Calculated properties

Compound, Space group, Theory, Volume [Å³ per atom], expt.
ZrOsBe, P-62m, r2SCAN, 14.5, -
Hf1 Sc1 Tc2, Fm-3m, r2SCAN, 17.0, -
Bi2 O2 Sr2 Te3, C2/m, PBE, 29.2, -
La2CoMnO6 (lanthanum cobalt manganite), C2/m, r2SCAN, 11.7, -
Ac2 Fe1 Li1 O6, Fm-3m, r2SCAN+U, 11.8, -
Ti4VSiSb2, I4/mcm, r2SCAN, 16.9, -
Cu3 Ni4 Y12, Immm, r2SCAN, 23.9, -
Mn1 Rh1 Zn2, Fm-3m, r2SCAN, 13.6, -
Hf3ZrN4, Pm-3m, r2SCAN, 11.7, -
Br6 Mn1 Rb2, Fm-3m, r2SCAN+U, 31.9, -
RbI3 (rubidium triiodide), Pnma, r2SCAN+rVV10, 42.8, -
NaCuSe2, Pnnm, r2SCAN, 22.6, -
N2 U1 Zr1, R-3m, HSE06, 13.2, -
BaSiF6 (barium fluorosilicate), R-3m, r2SCAN+rVV10, 12.8, volume = 13.08 Å³/atom (diffraction)
Mn2 O6 Tc1 Ti1, R3, r2SCAN+U, 11.1, -
Co1 Fe1 Si1, Pnma, PBEsol, 10.3, -